DFT results

Task: estimate the DFT-PBEsol result for ordered Si0.5Sn0.5 [R-3m] ((11-20) in-plane biaxial strain of +1%).
Answer: V/N 27.3 Å³ per atom

Q: What does MACE-MPA-0 (machine-learned potential) give for Rb2Pd3Te4 [Fddd] (ε_[100] = +3%, uniaxial)?
A: The total energy per atom referenced to zero strain is 1.447 meV per atom and the axial stress under uniaxial loading (tensile positive) is 0.507 GPa.

Q: What does PET-OMAD-S+D3(BJ) (machine-learned potential) give for Li3P [P6/mmm]?
A: The C44 is 2.56 GPa and the Poisson's ratio (Hill) is 0.285.

When Y2O3 (Ia-3) at ambient pressure is measured, the volume is 14.90 Å³/atom (295 K, diffraction).
Task: estimate the SevenNet-0 (machine-learned potential) result for cubic Y2O3 (P = 8 GPa).
Answer: V/N 14.5 Å³ per atom

Q: What does DFT-PBEsol give for GeSb2Te4 [I-4m2]?
A: The V/N is 30.7 Å³ per atom.

Q: What does DFT (r2SCAN) give for Ba2CdGeO5 [Pmm2]?
A: The crystallographic density Dx is 5.902 g/cc, the mean NN distance is 2.115 Å, the cell length a is 4.068 Å, the unit-cell parameter b is 8.458 Å, the lattice parameter c is 4.413 Å and the average Cd-site bond length (4 nearest neighbors) is 2.121 Å.

Q: What does MACE-MPA-0 (machine-learned potential) give for ordered LiTa0.5Nb0.5O3 [R3] (remark: without LO-TO splitting)?
A: The highest-frequency Γ mode without LO–TO splitting is 877 cm^-1.

Q: What does PET-OMAD-S+D3(BJ) (machine-learned potential) give for Ga2AlAs3 [P3m1] (+3% equibiaxial strain in (0001), other strain components zero)?
A: The lowest q = 0 optical phonon frequency ν_opt (minus sign if imaginary) is 53.96 cm^-1.

Task: estimate the DFT-PBEsol result for ordered InTe0.5Se0.25S0.25 [Fmm2].
Answer: formation energy from the elements -0.32 eV per atom

As measured, InN (P63mc) has a Debye temperature of 660 K (calorimetric, fit over narrow temperature range, heat capacity Debye fit).
Q: What does DFT-PBE give for B1 InN?
A: The longitudinal sound velocity vl (polycrystalline) is 5.908 km s⁻¹, the isotropic aggregate VS is 3.407 km s⁻¹ and the Debye temperature from elastic constants is 478.4 K.

Task: estimate the MACE-MPA-0 (machine-learned potential) result for ordered Ge0.5Si0.5O2 [Fmmm].
Answer: formation energy from the elements -2.33 eV per atom

Q: What does DFT-PBEsol give for IrCoNi2Si4 [Pm] (-3% biaxial strain in the (001) plane)?
A: The density of states N(E) averaged over approximately EF ± 0.2 eV is 0.344 states/eV per atom, the total energy per atom referenced to zero strain is 24.71 meV per atom and the avg. in-plane stress (+ = tension) is -10.78 GPa.

Task: estimate the DFT (r2SCAN) result for Na3VO4 [I-42m].
Answer: static dielectric constant κ 5.0

Experimentally, TiO2 (anatase, I41/amd) has an electron mass of 1 m_e (approximate).
Q: What does DFT-PBEsol give for baddeleyite-type TiO2?
A: The me* is 1.80 m_e.

Experimentally, Ti2S (Pnnm) has a volume of 14.72 Å³/atom (diffraction).
Q: What does GFN1-xTB (tight binding) give for Ti2S [P-3m1]?
A: The V/N is 16.8 Å³ per atom.

Q: What does DFT (r2SCAN) give for BaAgFeAs2 [F222]?
A: The density of states N(E) averaged over approximately EF ± 0.4 eV is 0.276 states/eV per atom and the maximum local spin moment is 3.244 Bohr magnetons.

Task: estimate the MACE-MPA-0 (machine-learned potential) result for Nb3Ru2Al7 [Fmmm] ((100) in-plane biaxial strain of -1%).
Answer: total energy per atom referenced to zero strain 2.663 meV per atom and avg. in-plane stress (+ = tension) -2.634 GPa

Q: What does DFT-PBE give for Ge8S3Se4Te [Pm]?
A: The calculated energy band gap is 0.70 eV.

Q: What does PET-MAD-S 1.6 (machine-learned potential) give for TaNbC2 [P-6m2]?
A: The G_Hill is 82.79 GPa, the Hill-averaged Young's modulus is 221.5 GPa, the C11 is 403.1 GPa, the C12 is 116.5 GPa, the C13 is 114.8 GPa and the C33 is 571.4 GPa.

Task: estimate the hybrid DFT (HSE06) result for GeSi2 [C2/m].
Answer: calculated direct gap Eg,dir 1.729 eV

Task: estimate the DFT-PBEsol result for Ti7C3N4 [I4mm] (at 4.5 GPa).
Answer: relative change in volume ΔV/V0 -1.518 %

Task: estimate the DFT (LDA) result for ordered InP0.5Sb0.5 [R3m] (P = 8 GPa) (remark: without LO-TO splitting).
Answer: highest-frequency Γ mode without LO–TO splitting 347 cm^-1

Task: estimate the DFT-PBEsol result for Au3Ag5 [Pm].
Answer: shortest Au–neighbor distance in the first coordination shell 2.852 Å and longest Au–neighbour distance in the first coordination sphere 2.904 Å

Q: What does PET-OMat-S (machine-learned potential) give for ordered Mg0.25Hg0.25Zn0.5Te [Cm]?
A: The lowest q = 0 optical phonon frequency ν_opt (minus sign if imaginary) is 25.26 cm^-1.

Task: estimate the r²SCAN+D3(BJ) result for Hf2ZrTiS2Se6 [Cm] (-1.5% biaxial strain in the (100) plane).
Answer: longest Hf–neighbour distance in the first coordination sphere 2.648 Å and out-of-plane strain normal to (100) 0.683 %

Task: estimate the MACE-MPA-0 (machine-learned potential) result for YIn2N3 [P-3m1].
Answer: lowest q = 0 optical phonon frequency ν_opt (minus sign if imaginary) 80.07 cm^-1

Experiment gives Mg0.5Zn0.5O (alloy, P63mc) a band gap of 4.5 eV (film).
Task: estimate the hybrid DFT (HSE06) result for ordered Mg0.5Zn0.5O [P3m1] ((0001) in-plane biaxial strain of +1.5%).
Answer: calculated direct gap Eg,dir 3.389 eV

As measured, ZrNCl (R-3m) at ambient pressure has a volume of 17.29 Å³/atom (diffraction).
Task: estimate the PBE+D3(BJ) result for beta-ZrNCl (P = 4.5 GPa).
Answer: V/N 16.0 Å³ per atom

Task: estimate the DFT-PBEsol result for SrGaGeH [P3m1] ((10-10) in-plane biaxial strain of -1%).
Answer: V/N 18.9 Å³ per atom

Q: What does DFT-PBEsol give for 4H-Ag [P63/mmc] (remark: doubtful)?
A: The mean Fermi speed is 13.53 10⁵ m/s.

Task: estimate the PW91 result for LiInSe2 [I4/mcm].
Answer: V/N 24.6 Å³ per atom

Q: What does DFT-PBEsol give for GeSc2Se4 [I-4m2]?
A: The me* is 0.41 m_e.